DFT results

crystal & space group & system & measured & method & remark & result \\
\hline
SnTe$_{4}$Zr & P2/m & uniaxial [001] strain of +2% & - & DFT-LDA & - & N(E) within ~0.2 eV of E$_{F}$ 0.485 states/eV per atom \\
Mg3ZnO4 & Pm-3m & - & - & DFT-LDA & - & Hill shear modulus 119.5 GPa; E$_{Hill}$ 294.1 GPa; elastic tensor component C$_{11}$ 314.1 GPa; elastic tensor component C$_{12}$ 115.1 GPa; elastic tensor component C$_{44}$ 135.2 GPa \\
S$_{2}$Se$_{2}$SnTi & P3m1 & - & - & rVV10 & - & N(E) within ~0.2 eV of E$_{F}$ 0.527 states/eV per atom \\
HZO & P2$_{1}$/m & -1.2% isotropic strain within the (010) plane & - & mBJ & - & calculated smallest direct gap 5.390 eV \\
AlCo$_{2}$F$_{9}$ & C2 & - & - & PBE+U & - & atomic volume 13.4 Å³ per atom \\
C$_{5}$GeSi$_{5}$Sn & R3 & -1% isotropic strain within the (0001) plane & - & GGA-PBE & without LO-TO splitting & ω$_{max}$(Γ) 795 1/cm \\
TiTaCN & P3m1 & - & - & PET-OMat-S (machine-learned potential) & without LO-TO splitting & ω$_{max}$(Γ) 659 1/cm \\
GaIn$_{3}$O$_{6}$ & R3 & +2% equibiaxial strain in (0001), other strain components zero & - & HSE06@PBE & - & calculated band-gap energy 2.56 eV \\
diopside (CaMgSi2O6) & C2/c & - & - & r²SCAN & - & shortest bond length from O to its first coordination sphere 1.591 angstrom; longest O–neighbour distance in the first coordination sphere 1.688 angstrom \\
N$_{2}$SiW & P3m1 & - & - & PET-OMat-S (machine-learned potential) & without LO-TO splitting & ω$_{max}$(Γ) 1053 1/cm \\
Al4Se3S & P3m1 & - & - & PET-OMAD-S+D3(BJ) (machine-learned potential) & - & enthalpy of formation -0.66 eV per atom \\
silica & P1 & -1.2% isotropic strain within the (001) plane & unstrained SiO2 (P1): volume = 14.74 Å³/atom (diffraction) & Vashishta (force field) & - & atomic volume 16.6 Å³ per atom \\
zinc oxide & - & uniaxial [11$\bar{2}$0] strain of -0.75% & - & PET-OMat-S+D3(BJ) (machine-learned potential) & - & elastic strain energy 0.253 meV atom⁻¹; σ (uniaxial, tension positive) -0.917 GPa \\
As$_{2}$Ga$_{3}$In$_{3}$N$_{4}$ & P3m1 & - & - & SCAN & - & calculated band-gap energy 0.00 eV \\
AgAu$_{4}$La$_{2}$Pb & R$\bar{3}$m & -1% isotropic strain within the (10$\bar{1}$0) plane & - & GGA-PBE & - & atomic volume 23.9 Å³ per atom \\
Al$_{8}$CaZr & C2/m & cell parameters taken from BaZrAl$_{8}$ & - & GGA-PBEsol & - & N(E) within ~0.2 eV of E$_{F}$ 0.426 states/eV per atom \\
wurtzite InP & P63mc & +3% uniaxial strain along [0001] & - & PET-OMat-S (machine-learned potential) & - & elastic strain energy 7.865 meV atom⁻¹; σ (uniaxial, tension positive) 3.147 GPa \\
HfO$_{4}$Sn & Cmmm & -0.8% isotropic strain within the (100) plane & - & GGA-PBE & - & atomic volume 12.5 Å³ per atom \\
C$_{4}$SiTa$_{3}$ & P$\bar{4}$3m & - & - & DFT-LDA & - & N(E) within ~0.2 eV of E$_{F}$ 0.561 states/eV per atom \\
sulfur & P3$_{1}$21 & - & S (S8 molecular solid, Fddd): density = 2.07 g/cm³ (298 K) & PBE+D3(BJ) & - & unit-cell edge length a 4.327 angstrom; unit-cell edge length c 4.411 angstrom; density 2.233 g/cm3; ⟨d$_{NN}$⟩ 2.077 angstrom; shortest bond length from S to its first coordination sphere 2.077 angstrom; longest S–neighbour distance in the first coordination sphere 2.077 angstrom \\
Ge$_{2}$SiSn & P$\bar{4}$m2 & -1% isotropic strain within the (001) plane & - & DFT-LDA & - & atomic volume 24.2 Å³ per atom \\
AlInN$_{2}$ & P3m1 & -1% isotropic strain within the (0001) plane & - & PET-OMAD-S (machine-learned potential) & - & elastic strain energy 2.442 meV atom⁻¹; ⟨σ$_{∥}$⟩ (tension positive) -3.077 GPa \\
GeNiPdSi & Pm & - & - & PET-OMat-S (machine-learned potential) & without LO-TO splitting & ω$_{max}$(Γ) 364 1/cm \\
Mo3ReS8 & P-6m2 & at 1.5 GPa & - & PBE+D3(BJ) & - & atomic volume 16.7 Å³ per atom \\
GaAlSb2 & Cm & - & - & r2SCAN+rVV10 & - & electron band mass 0.12 m_e \\
MnAu2Al & Fm-3m & - & - & PBE+SOC & - & calculated band-gap energy 0.00 eV \\
B2 CoAl & Pm-3m & -1% biaxial strain in the (001) plane & - & GGA-PBE & - & N(E) within ~0.2 eV of E$_{F}$ 0.427 states/eV per atom; average Fermi velocity 2.866 10⁵ m/s; elastic strain energy 2.444 meV atom⁻¹; ⟨σ$_{∥}$⟩ (tension positive) -3.062 GPa \\
HfO$_{8}$TiV$_{2}$ & Cmm2 & cell parameters taken from HfNb$_{2}$TiO$_{8}$ & - & GGA-PBEsol & - & ⟨d$_{NN}$⟩ 1.905 angstrom; mean distance between the vanadium site and the 6 closest atoms 1.990 angstrom \\
In3AlB2P6 & Cm & - & - & PET-MAD-S 1.6 (machine-learned potential) & - & Hill shear modulus 49.25 GPa; E$_{Hill}$ 123.7 GPa \\
ZrZn3 & Pm-3m & - & - & GGA-PBEsol & - & compression modulus 109 GPa \\
Al$_{8}$As$_{10}$GaIn & Cm & - & - & GGA-PBE & - & enthalpy of formation -0.44 eV per atom \\
Ga$_{4}$InN$_{5}$ & R3m & -3% isotropic strain within the (0001) plane & - & PET-OMat-S (machine-learned potential) & - & atomic volume 12.0 Å³ per atom \\